Simulation summary

We ran SOGGA on VAsP (C2/m) and found that its volume per atom is 14.4 Å³ per atom.
We ran PBEsol on LaEr$_{2}$In (P4/mmm) and found that its volume per atom is 29.9 Å³ per atom.
We ran HSE06 on Zr$_{4}$CoNi (I422) and found that its volume per atom is 18.2 Å³ per atom.
When Y4N2O3 (C2/m) is calculated with MACE-MPA-0 (machine-learned potential), the volume per atom is 16.0 Å³ per atom.
When SrZn2P2 (P-3m1) is calculated with PBEsol, the volume per atom is 20.0 Å³ per atom.
When K3AlP2 (Ibam) is calculated with vdW-DF-cx, the volume per atom is 28.6 Å³ per atom. In experiments on K3AlP2 (P-1), the volume is 29.67 Å³/atom (diffraction).
When TeSe$_{2}$ (C2/m) (ε_[001] = +2%, uniaxial) is calculated with optB88-vdW, the volume per atom is 28.7 Å³ per atom.
We ran PBEsol on SrAg$_{2}$Zn$_{2}$ (I4/mmm) and found that its volume per atom is 20.9 Å³ per atom.
When NaInSe$_{2}$ (P$\bar{3}$m1) is calculated with BEEF-vdW, the volume per atom is 25.3 Å³ per atom. Measurements on NaInSe2 (R-3m) find a volume of 23.79 Å³/atom (diffraction).
When ordered Zn$_{0.25}$Mg$_{0.75}$Se$_{0.25}$Te$_{0.75}$ (Pmm2) is calculated with r2SCAN, the volume per atom is 30.6 Å³ per atom.
We ran MACE-MPA-0 (machine-learned potential) on Co4Al3Ge (P4/mmm) and found that its volume per atom is 11.6 Å³ per atom.
When WTiSe3Te (P3m1) (-1.5% biaxial strain in the (0001) plane) is calculated with rev-vdW-DF2, the volume per atom is 22.3 Å³ per atom.
When TiTaWPt (F-43m) is calculated with SCAN+rVV10, the volume per atom is 15.7 Å³ per atom.
When Sc2ZrS4 (Cmmm) is calculated with HSE12s, the volume per atom is 19.5 Å³ per atom.
We ran r²SCAN+rVV10 on MgBiSbF$_{12}$ (P1) and found that its volume per atom is 13.0 Å³ per atom.
We ran PET-OMat-S (machine-learned potential) on NbAu$_{3}$ (P4/mmm) and found that its volume per atom is 17.9 Å³ per atom.
We ran AM05 on SnSiSe$_{3}$ (R$\bar{3}$) and found that its volume per atom is 24.7 Å³ per atom.
When CsTcF$_{6}$ (Fm$\bar{3}$m) is calculated with MS1, the volume per atom is 29.2 Å³ per atom.
We ran PET-OMAD-S (machine-learned potential) on ordered GaP$_{0.25}$As$_{0.5}$Sb$_{0.25}$ (P$\bar{4}$2m) and found that its volume per atom is 23.4 Å³ per atom.
When ordered Sr$_{0.5}$Ca$_{1.5}$Pb$_{3}$Ga (R3m) is calculated with HSE06, the volume per atom is 30.2 Å³ per atom.
When Na$_{2}$YBiTe$_{4}$ (P2/m) is calculated with PET-OMAD-S+D3(BJ) (machine-learned potential), the volume per atom is 29.4 Å³ per atom.
When TiNiGa (P$\bar{6}$2m) (-1% isotropic strain within the (10$\bar{1}$0) plane) is calculated with PBEsol, the volume per atom is 13.3 Å³ per atom. When unstrained TiNiGa (P-62m) is measured, the volume is 14.08 Å³/atom (diffraction).
We ran HSE06 on NbAs (R3m) and found that its volume per atom is 17.5 Å³ per atom. Experimentally, NbAs (I41md) has a volume of 17.39 Å³/atom (diffraction).
We ran MACE-MPA-0+D3(BJ) (machine-learned potential) on Bi$_{2}$OSe$_{2}$ (C2/m) and found that its volume per atom is 24.5 Å³ per atom.